First-principles data

compound; symmetry; case; expt.; functional; remark; result
NbRu; P4/mmm; +2.4% uniaxial strain along [110], other dimensions held; -; PBE; -; "mean density of states in a window of roughly ±0.2 eV centred on EF 1.238 states/eV per atom; mean magnitude of the group velocity on the Fermi surface 4.301 10⁵ m/s; stress along the uniaxial loading direction (positive for tension) 6.909 GPa"
tetragonal germanium dioxide; -; -; band gap = 4.68 eV (rutile, 10 K, optical absorption); PBEsol; -; calculated band gap 1.1 eV
trigonal Co2Ag3Cu11; P3m1; -; -; PBEsol; -; magnetic moment 0.2 Bohr magnetons per atom
trigonal In3GaSe4; P3m1; +2% biaxial strain in the (10-10) plane, other dimensions held; -; HSE06@PBE; -; calculated band gap 0.8 eV
hexagonal NaNbSe2; P63/mmc; -2.4% biaxial strain in the (0001) plane; -; MACE-MPA-0 (machine-learned potential); -; lowest zone-center optical phonon frequency (negative if imaginary) 36.26 1/cm
monoclinic Cd3In2SnO8; Cm; +0.8% biaxial strain in the (010) plane; -; PBEsol; doubtful: the gap is so narrow that the bands may be crossed or inverted; calculated band gap 0.1 eV
VSnSe4; -; 2D sheet; -; HSE06; -; calculated band gap 0.0 eV
orthorhombic InGaNSb; Pmm2; -; -; LDA; -; "mean density of states in a window of roughly ±0.2 eV centred on EF 0.284 states/eV per atom; mean magnitude of the group velocity on the Fermi surface 7.550 10⁵ m/s"
ZrTiO4; P21/m; -; -; PBEsol; -; mean atomic volume 11 Å³ per atom
cubic strontium titanate; -; -1% uniaxial strain along [110]; unstrained SrTiO3 (cubic perovskite, Pm-3m): highest zone-centre phonon = 546 cm⁻¹ (earlier experimental reports); rigid-ion Morse (force field); without LO-TO splitting; highest optical phonon frequency at Γ 704 1/cm
rhombohedral IGZO (InGaZnO4); R3m; -0.5% uniaxial strain along [0001]; unstrained InGaZnO4 (R-3m): electron mass = 0.2 m_e (Seebeck coefficient against carrier density); PBEsol; -; conduction-band effective mass 0.19 m0
cubic ZrNbF6; Fm-3m; +1% biaxial strain in the (111) plane; -; WC; -; mean density of states in a window of roughly ±0.2 eV centred on EF 1.062 states/eV per atom
rhombohedral GeSiC2; R3m; -; -; PBE+D3; -; E_form 0.3 eV/atom
Fe2Co3Ni3; R-3m; -; -; PW91; -; magnetic moment 1.5 Bohr magnetons per atom
h-boron nitride; -; -; BN (hexagonal (layered), P63/mmc): smallest direct gap = 6.42 eV (film, 300 K, photocurrent excitation spectroscopy); PBE; -; calculated lowest direct bandgap 3.539 eV
orthorhombic NaLiCr2F8; Immm; -; -; PBEsol; -; maximum distance from Cr to its first-shell neighbors 1.958 Å